Formula & Symmetry & Case & Theory & Computed E$_g$ [eV] & experiment \\
\hline
Mg$_2$Sc$_2$Sn$_2$O$_9$ & P$\bar{3}$c1 & - & DFT (r2SCAN) & 3.73 & - \\
Cd(OH)F & Pnma & start: r²SCAN & GW (G₀W₀@r2SCAN) & 4.83 & - \\
MgSi2B12 & Pbam & - & HSEsol & 2.47 & - \\
ordered Hg$_{0.8}$Cd$_{0.2}$Se & I$\bar{4}$m2 & - & hybrid DFT (HSE06) & 0.12 & - \\
YCuMg$_3$S$_5$ & Pnnm & - & HSEsol & 2.47 & - \\
Li$_3$Ba$_3$CaLuHfO$_9$ & C222$_1$ & - & DFT (r2SCAN) & 3.43 & - \\
AgZn$_2$InS$_4$ & I$\bar{4}$2m & - & hybrid DFT (HSE06) & 2.18 & Ag0.5In0.5ZnS2 (alloy): optical gap 1.95 eV (solid solution of ZnS and AgInS2) \\
KCuZnTiSe$_3$S & Ama2 & - & hybrid DFT (HSE06) & 2.46 & - \\
LiZn$_6$Mo$_{16}$TcO$_{56}$ & P1 & - & hybrid DFT (HSE06) & 2.36 & - \\
antiferroelectric orthorhombic PbHfO$_3$ & - & - & DFT (r2SCAN) & 3.25 & band gap 3.4 eV (perovskite, optical measurement) \\
Rh7Ga2As3 & R-3m & - & hybrid DFT (HSE06) & 0.00 & - \\
NiPdP$_4$ & P$\bar{1}$ & - & hybrid DFT (HSE06) & 0.85 & - \\
La$_3$Bi$_2$Ga$_3$O$_{12}$ & Ia$\bar{3}$d & - & DD-r2SCANH with spin-orbit coupling & 3.83 & - \\
NaGe2N3 & Cmc21 & - & DFT (r2SCAN) & 3.01 & - \\
TiSnTe & P4/nmm & - & DFT (r2SCAN) & 0.00 & - \\
SbI$_3$Br$_2$Cl$_6$ & P$\bar{1}$ & - & hybrid DFT (HSE06) & 1.81 & - \\
Ba$_4$Zn$_4$Ge$_{19}$ & I$\bar{4}$2m & - & hybrid DFT (HSE06) & 0.00 & - \\
BiIrMo$_3$O$_{12}$ & R$\bar{3}$ & - & DFT (r2SCAN) & 2.11 & - \\
YInSe$_2$ & R$\bar{3}$m & - & HSE06+D3 & 0.96 & - \\
SrV$_2$O$_6$ & Pbcn & - & hybrid DFT (HSE06) & 3.43 & - \\
TcP2O6 & C2/c & - & DFT (r2SCAN) & 1.27 & - \\
Ca$_2$YGa$_3$HfSi$_2$O$_{14}$ & C2 & - & hybrid DFT (HSE06) & 5.81 & - \\
Ba$_2$SrTi$_2$O$_7$ & I4/mmm & - & hybrid DFT (HSE06) & 3.45 & - \\
CdSnS$_2$ & Pnma & - & DFT (r2SCAN) & 2.18 & - \\